Simulation summary

With GW (G0W0@PBE), we obtain for wurtzite LiBr a theoretical lowest direct band-gap energy E_dir of 7.268 eV. Experimentally, LiBr (NaCl structure, Fm-3m) has a band gap of 7.6 eV.
Calculations on Ga3AlP4 in Cm (+2% biaxial strain in the (010) plane, other dimensions held) with PBEsol+D3(BJ) yield a theoretical lowest direct band-gap energy E_dir of 1.515 eV.
With HSE06, we obtain for sulvanite-type Cu3TaS4 in P-43m a theoretical lowest direct band-gap energy E_dir of 3.252 eV.
With PW91, we obtain for Ga3AlN4 in Pm (-2.25% biaxial strain in the (001) plane) a theoretical lowest direct band-gap energy E_dir of 2.392 eV. When Ga3AlN4 (alloy, P63mc) is measured, the band gap is 3.95 eV (film, 106 nm, 300 K, spectroscopic ellipsometry).
Calculations on orthorhombic N5 Sc3 Y2 in Immm with GGA-PBE (remark: doubtful: the gap is so narrow that the bands may be crossed or inverted) yield a theoretical lowest direct band-gap energy E_dir of 0.490 eV.
Calculations on trigonal I1 Sb1 Ti1 in P3m1 (at p = 1 GPa) with r²SCAN+rVV10+SOC (remark: doubtful: the gap is so narrow that the bands may be crossed or inverted) yield a theoretical lowest direct band-gap energy E_dir of 0.249 eV.
Calculations on rhombohedral Ge1 Sb2 Se2 Te2 in R3m (+2% strain along the [11-20] axis, no transverse cell relaxation) with rev-vdW-DF2 (remark: doubtful: the gap is so narrow that the bands may be crossed or inverted) yield a theoretical lowest direct band-gap energy E_dir of 0.173 eV.
With HSE06, we obtain for K2SnCl6 in Fm-3m (+1.2% uniaxial strain along [110]) a theoretical lowest direct band-gap energy E_dir of 3.622 eV.
With GGA-PBE, we obtain for trigonal N2 Sc1 Y1 in P3m1 a theoretical lowest direct band-gap energy E_dir of 1.909 eV.
With vdW-DF-C09, we obtain for trigonal Cd1 Mg1 O10 Zn8 in P3m1 (uniaxial [1-100] strain of +2%) a theoretical lowest direct band-gap energy E_dir of 0.296 eV.
Calculations on tetragonal O6 Pb2 Ti1 Zr1 in I4mm (uniaxial [001] strain of +1.5%) with LAK yield a theoretical lowest direct band-gap energy E_dir of 3.455 eV.
Calculations on Mg4Se3S in P-43m with PBEsol0 yield a theoretical lowest direct band-gap energy E_dir of 4.294 eV.